Crystal; Symmetry; Case; Functional; Remark; top zone-centre optical mode [cm^-1]; experimental value
HfW; Cmmm; -; DFT (PBEsol); without LO-TO splitting; 156; -
Mo2VN3; Cmc21; -; MACE-MPA-0 (machine-learned potential); without LO-TO splitting; 577; -
ordered AlP0.5Sb0.5; R3m; [1-100], [11-20] shear strain component = +2.4%; SevenNet-l3i5+D3(BJ) (machine-learned potential); without LO-TO splitting; 395; -
zirconium(IV) sulfide; -; two-dimensional (2D) nanosheet, uniaxial Δa/a_0 = +0.75%, with a the shortest lattice vector; WC; without LO-TO splitting; 342; -
TiSi2C2Sn; P3m1; -; MACE-MPA-0 (machine-learned potential); without LO-TO splitting; 753; -
TiCaBaO4; I4mm; lattice fixed to that of BaSrTiO4; DFT (PBEsol); without LO-TO splitting; 571; -
trigonal elemental selenium; P3221; -; PBEsol+D3(BJ); without LO-TO splitting; 194; highest zone-centre phonon = 237 cm⁻¹ (trigonal selenium, single crystal, A1, Raman)
ZnPbTe2; P3m1; -; PET-OMat-S+D3(BJ) (machine-learned potential); without LO-TO splitting; 185; -
TaFeSb; F-43m; on the lattice of VFeSb; MACE-MPA-0+D3(BJ) (machine-learned potential); without LO-TO splitting; 271; -
Al2Ga3As3Sb2; I-4m2; at 3 GPa; CHGNet 0.3.0+D3(BJ) (machine-learned potential); without LO-TO splitting; 294; -
Ta2LiKO6; R3; -; SevenNet-0+D3(BJ) (machine-learned potential); without LO-TO splitting; 931; -
Cs2SeBr6; Fm-3m; -0.5% biaxial strain in the (001) plane; DFT (PBEsol); without LO-TO splitting; 218; -
Al2AgTi; P4/mmm; at 3 GPa; EAM (force field); "doubtful: it relaxed to a cell whose proportions differ from the given one's by over 8%; without LO-TO splitting"; 294; -
manganese gallium oxide; Fd-3m; -; PET-OMat-S (machine-learned potential); without LO-TO splitting; 662; -
ordered Ge0.2Si0.8C; P3m1; -; PET-OMat-S (machine-learned potential); without LO-TO splitting; 903; -
CuAu-ordered In0.5Ga0.5P; P-4m2; uniaxial strain ∥ [110]: +1.5%, transverse dimensions constant; PET-OMat-S (machine-learned potential); without LO-TO splitting; 318; unstrained In0.5Ga0.5P (alloy, F-43m): highest zone-centre phonon = 372 cm⁻¹ (infrared transmission)
B20 iron monosilicide; -; -; DFT (PBEsol); without LO-TO splitting; 481; highest zone-centre phonon = 454 cm⁻¹ (cubic B20, single crystal, 4 K, far-infrared reflectivity)
Mn3RhN; Pm-3m; at 6 GPa; r2SCAN meta-GGA; without LO-TO splitting; 611; -
anatase TiO2; I41/amd; +1% uniaxial strain along [001]; DFT-LDA; without LO-TO splitting; 647; unstrained TiO2 (anatase, I41/amd): highest zone-centre phonon = 639 cm⁻¹ (powder, Raman)
iridium monosilicide; P213; -; DFT (PBEsol); without LO-TO splitting; 356; -
rhombohedral germanium monoselenide; -; -; DFT (PBE); without LO-TO splitting; 159; GeSe (gamma, hexagonal layered, P63mc): highest zone-centre phonon = 269 cm⁻¹ (Raman spectroscopy)
TiMg2SiO6; R3; at 6 GPa; DFT (PBE); without LO-TO splitting; 730; -
ScAlO3 perovskite; Pnma; +1.2% biaxial strain in the (001) plane; DFT (PBE); without LO-TO splitting; 673; -
Zr4CP4; I4/mmm; -; DFT (PBEsol); without LO-TO splitting; 407; -